First-principles data

| crystal | symmetry | case | method | result | expt. |
|---|---|---|---|---|---|
| TaNbAgS4 | - | neutral Ta vacancy (V_Ta) in a sheet, 28-atom host supercell | r2SCAN | density of states within about 0.4 eV of the Fermi energy 0.416 states/eV per atom | - |
| delafossite silver aluminate | R-3m, rhombohedral | - | PBEsol | calculated largest energy gap near the Fermi level 1.484 eV; calculated energy separation between the highest filled and lowest empty states 1.484 eV | band gap = 3.2 eV (3-layer polytype, powder, diffuse reflectance) |
| K2Ag2GeS4 | Fddd, orthorhombic | - | PBEsol | formation energy -0.7 eV/atom | - |
| strontium orthostannate(110) slab | Cmce, orthorhombic | 7.8 Å thick film | PBEsol | calculated band gap 2.4 eV | bulk Sr2SnO4 (Cmce): optical gap = 4.6 eV (roughly, at an unstated temperature, by optical absorption) |
| Ba2SrS3 | P-3m1 | - | PET-MAD-S 1.6 (machine-learned potential) | formation energy -2.5 eV/atom | - |
| RuCo2CuAl4(100) slab | I4/mmm, tetragonal | 9.8 Å thick film | r2SCAN+rVV10 | E_vac − EF 5.0 eV | - |
| FrRbK2Br2Cl2 | P2/m, monoclinic | - | M06-SX | effective mass of electrons 0.39 m0 | - |
| cubic zinc sulfide | - | Mg at the Zn position (Mg_Zn), site fraction 1/16 | r2SCAN+D3(BJ)-ATM | energy of substitution -1.3 eV | - |